DFT results

crystal  symmetry  method  result  experiment
InAl$_2$P$_3$  Cmc2$_1$, No. 36  HSE06 hybrid DFT  computed smallest direct gap 2.74 eV; mass density 3.28 g/cm3; energy relative to the most stable decomposition products 4 meV atom⁻¹  -
BiScTe$_3$  R3m, No. 160  HSE06 hybrid DFT  computed smallest direct gap 1.34 eV  -
Ga2SiTe  P-4m2  HSE06 hybrid DFT  computed smallest direct gap 1.67 eV; mass density 4.73 g/cm3; energy relative to the most stable decomposition products 40 meV atom⁻¹  -
Sn$_2$(PO$_4$)$_2$(SO$_4$)  Cc, No. 9  r²SCANh  computed smallest direct gap 5.18 eV; mass density 3.69 g/cm3; energy relative to the most stable decomposition products -6 meV atom⁻¹  -
InSb$_3$S$_6$  R3m, No. 160  HSE06 hybrid DFT  computed smallest direct gap 0.98 eV  -
Cu3PTe4  Pmn21  HSE06 hybrid DFT  computed smallest direct gap 0.38 eV  -
In$_2$GeS  I$\bar{4}$2d, No. 122  HSE06 hybrid DFT  computed smallest direct gap 0.69 eV  -
RbPbAsO4  P21/m  HSE06 hybrid DFT  computed smallest direct gap 4.37 eV  -
Ag$_2$InAlO$_4$  P$\bar{3}$m1, No. 164  HSE06 hybrid DFT  computed smallest direct gap 3.00 eV  -
Al$_2$Te$_4$O$_{11}$  P2$_1$/c, No. 14  HSE06 hybrid DFT  computed smallest direct gap 4.17 eV; mass density 5.02 g/cm3; energy relative to the most stable decomposition products 0 meV atom⁻¹  -
cubic antiperovskite Mg$_3$SbN  -  HSE06 hybrid DFT  computed smallest direct gap 1.56 eV  Mg3SbN (Pm-3m): smallest direct gap 1.3 eV (film, 295 K, optical absorption onset)
stannite Cu$_2$ZnSnS$_4$  -  HSE06 hybrid DFT  computed smallest direct gap 1.26 eV; mass density 4.52 g/cm3; energy relative to the most stable decomposition products -15 meV atom⁻¹  density 4.567 g/cm³ (kesterite, powder, X-ray density, X-ray diffraction)